Formula & Symmetry & System & Method & Remark & Formation enthalpy [eV per atom] & experimental value \\
\hline
TiCoNiCu & No. 99 & - & hybrid DFT (HSE06) & doubtful: it includes the strain energy of another functional's geometry & -0.23 & - \\
Ba3Rh & No. 63 & - & SOGGA & doubtful: it includes the strain energy of another functional's geometry & -0.07 & - \\
TiMnCrO6 & P312 & - & DFT (r2SCAN) & not the ground state & -2.44 & - \\
IrSi & No. 14 & - & rev-vdW-DF2 & doubtful: it includes the strain energy of another functional's geometry & -0.61 & IrSi (Pnma): formation enthalpy = -134 kJ/mol (298 K) \\
ordered Ba0.5Sr0.5Se0.25Te0.75 & No. 65 & - & DFT (r2SCAN) & - & -2.12 & - \\
alpha-Si3N4 & - & - & r2SCAN+D3(BJ)-ATM & - & -1.33 & formation enthalpy = -850.9 kJ/mol (α) \\
Cr3MoC2 & No. 42 & - & DFT (r2SCAN) & - & 0.27 & - \\
ordered GaTe0.25S0.75 & No. 8 & sheet, 1 ML & r2SCAN+D3(BJ) & - & -0.64 & - \\
YSc2In2N5 & No. 160 & - & DFT-LDA & doubtful: it includes the strain energy of another functional's geometry & -1.32 & - \\
Zn2MnNbO6 & No. 1 & - & DFT (PBEsol) & - & -1.91 & - \\
CaRu2SO5 & No. 8 & - & SOGGA & doubtful: it includes the strain energy of another functional's geometry & -1.27 & - \\
Sc5Ag4In & No. 123 & - & OFR2 & doubtful: it includes the strain energy of another functional's geometry & -0.32 & - \\
TaNi4Al5 & No. 123 & - & SevenNet-l3i5 (machine-learned potential) & - & -0.59 & - \\
ordered WAl0.5Ga0.5Se4 & No. 8 & - & DFT (PBEsol) & - & -0.38 & - \\
ordered Sn0.25Ge0.75O & No. 1 & - & rev-vdW-DF2 & - & -1.37 & - \\
Rb3Te2Se & No. 143 & - & vdW-DF2 & - & -0.97 & - \\
monoclinic WO3 & No. 14 & - & DFT (r2SCAN) & - & -2.31 & formation enthalpy = -842.9 kJ/mol, or -2.184 eV/atom \\
NiSnSb2 & P3m1 & - & mBEEF & doubtful: it includes the strain energy of another functional's geometry & 0.08 & - \\
Ti6Ni2N & No. 12 & - & SevenNet-0 (machine-learned potential) & - & -0.66 & - \\
La3Al3Ga2SnO14 & No. 150 & - & hybrid DFT (HSE06) & - & -2.93 & - \\
ordered ZnSnP0.5Sb1.5 & No. 5 & - & vdW-DF3-opt1 & doubtful: it includes the strain energy of another functional's geometry & -0.05 & - \\
Nb5Te4 & No. 87 & - & SOGGA & doubtful: it includes the strain energy of another functional's geometry & -0.43 & - \\
ordered Hf1.5Zr0.5MoSi2 & No. 38 & - & DFT (PBEsol) & - & -0.84 & - \\
KCuFCl2 & No. 140 & - & SevenNet-l3i5 (machine-learned potential) & - & -1.44 & - \\